Task: estimate the SG4 result for tetragonal Bi₄Cd₂SiSn (I-42m).
Answer: DOS within ~0.2 eV of EF 0.274 states/eV per atom

Q: What does DFT-r2SCAN give for rhombohedral Ge₂HfN₈Si₃ (R-3m) (remark: without LO-TO splitting)?
A: The maximum zone-center phonon frequency (no LO-TO splitting) is 915 cm⁻¹.

Task: estimate the optB88-vdW result for orthorhombic Sn₂Sr (Pnma).
Answer: DOS within ~0.4 eV of EF 0.309 states/eV per atom

Q: What does DFT-PBEsol give for trigonal Mg₂N₂Zr (P-3m1) (-3% uniaxial deformation along [0001])?
A: The V/N is 13.2 Å³ per atom.

Q: What does MACE-MPA-0 (machine-learned potential) give for orthorhombic AlGaYZn₂ (F222)?
A: The maximum zone-centre phonon frequency ω_max of the modelled cell is 274.0 cm⁻¹ and the E_mix (ref. YZn₂Ga₂ and YZn₂Al₂, both I4/mmm) is -1.773 meV atom⁻¹.

Q: What does HISS give for tetragonal magnesium sulfate (I-4)?
A: The V/N is 18.0 Å³ per atom.
When MgSO4 (Pnma) is measured, the volume is 11.35 Å³/atom (diffraction).

Task: estimate the PET-MAD-S 1.6 (machine-learned potential) result for Cu3Pt (Pm-3m).
Answer: V/N 12.5 Å³ per atom

Q: What does DFT-r2SCAN give for monoclinic IrRh₂Si₂ (C2/m)?
A: The V/N is 13.9 Å³ per atom.

Q: What does DFT-r2SCAN give for rhombohedral CGe₃Sn₆ (R3m) (at a pressure of 1.5 GPa)?
A: The DOS within ~0.2 eV of EF is 0.133 states/eV per atom.

Q: What does DFT-HSE06 give for MnCN2 (R-3m)?
A: The maximum atom-resolved spin moment is 4.450 μB.

Task: estimate the DFT-r2SCAN result for tetragonal AlRbSe₂ (I4/mcm).
Answer: lowest zone-center optical phonon frequency (negative if imaginary) 54.52 cm⁻¹, mean phonon thermal conductivity κph at a temperature of 300 K 2.725 W/m-K, κL perpendicular to c at 300 K 1.117 W/m-K, κL,c(300 K) 5.942 W/m-K and mean κ_lat of the monoisotopic crystal at T = 300 K 2.763 W/m-K

Q: What does DFT-PBEsol give for orthorhombic CaMgO₈Ti₄ (Amm2)?
A: The bulk elastic modulus is 200 GPa.

Q: What does DFT-r2SCAN give for monoclinic Al₂Au₂SSe₂Te (C2)?
A: The crystallographic density Dx is 6.433 g/cm³, the average nearest-neighbour interatomic distance is 2.404 Å, the lattice parameter a is 12.42 Å, the b-axis lattice constant is 5.917 Å, the c-axis lattice parameter is 6.003 Å and the conventional-cell β is 116.4 °.

Q: What does DFT-r2SCAN give for orthorhombic Ba₂F₆Pb (Immm) (-0.8% biaxial strain parallel to (010)) (remark: without LO-TO splitting)?
A: The maximum zone-center phonon frequency (no LO-TO splitting) is 313 cm⁻¹.

Task: estimate the DFT-r2SCAN result for BaCa3Se4 (P4/mmm) (at 4 GPa).
Answer: lattice parameter a 4.265 Å, c-axis lattice parameter 11.94 Å, crystallographic density Dx 4.386 g/cm³, average nearest-neighbour interatomic distance 2.904 Å, shortest bond length from Ba to its first coordination sphere 3.016 Å and distance from Ba to its farthest first-shell neighbor 3.128 Å

Task: estimate the DFT-r2SCAN result for trigonal ordered TiS₀.₅Se₁.₅ (P-3m1) (remark: doubtful: it includes the strain energy of another functional's geometry).
Answer: formation enthalpy -1.35 eV/atom

Task: estimate the DFT (LDA) result for hexagonal AsIn₃Sb₂ (P6₃mc).
Answer: V/N 31.7 Å³ per atom

Task: estimate the DFT-r2SCAN result for monoclinic CuNbO₃ (C2/m) (+2% biaxial strain parallel to (001)) (remark: without LO-TO splitting).
Answer: maximum zone-center phonon frequency (no LO-TO splitting) 889 cm⁻¹

Task: estimate the DFT-r2SCAN result for L12 Pt₃Ti (Pm-3m).
Answer: formation enthalpy -0.92 eV/atom

Task: estimate the DFT-r2SCAN result for orthorhombic ClI₃MgRb₂ (Immm).
Answer: V/N 38.9 Å³ per atom

Q: What does SevenNet-l3i5+D3(BJ) (machine-learned potential) give for LiSb3O4Br2 (Amm2)?
A: The bulk elastic modulus is 55 GPa.

Task: estimate the PET-OMat-S (machine-learned potential) result for cubic Cr₃Rh (Pm-3m).
Answer: V/N 12.3 Å³ per atom

Q: What does HSE06+D3 give for trigonal O₈TiW₂ (P-3m1) (remark: without LO-TO splitting)?
A: The maximum zone-center phonon frequency (no LO-TO splitting) is 1087 cm⁻¹.

Q: What does DD-r2SCANH give for orthorhombic Na₂O₄PTl (Imm2)?
A: The theoretical bandgap is 6.16 eV.